Computed values

Q: What does r²SCAN0 give for spinel ZnCo₂O₄?
A: The volume is 9.2 Å³/atom.

Task: estimate the HSEsol result for Ba₃MgNb₂O₉ (space group No. 164) (remark: of the electrons alone, at long wavelengths).
Answer: refractive index 2.07 and birefringence 0.0277

Task: estimate the DFT-HSE06 result for ottemannite Sn₂S₃ (space group No. 62).
Answer: lattice constant a 9.253 Å, lattice constant b 3.748 Å and lattice constant c 14.579 Å
Experimentally, it has a = 8.878, b = 3.751, c = 14.02 Å (diffraction, on the paper's own axes).

Task: estimate the DFT-PBEsol result for YAu3 (space group Pmmn).
Answer: volume 19.1 Å³/atom